Benchmark for Eu2PdSi3 (P6/mmm)

### Volume
| source | value | notes |
|---|---|---|
| PBE+U | 22.46 Å³/atom | calculated |
| r2SCAN meta-GGA | 21.38 Å³/atom | calculated |
| measured | 21.77 Å³/atom | diffraction |

### Lattice constant c
| source | value | notes |
|---|---|---|
| PBE+U | 4.461 Å | calculated |
| measured | 4.359 Å | diffraction |

### Lattice constant a
| source | value | notes |
|---|---|---|
| PBE+U | 8.352 Å | calculated |
| measured | 8.319 Å | diffraction |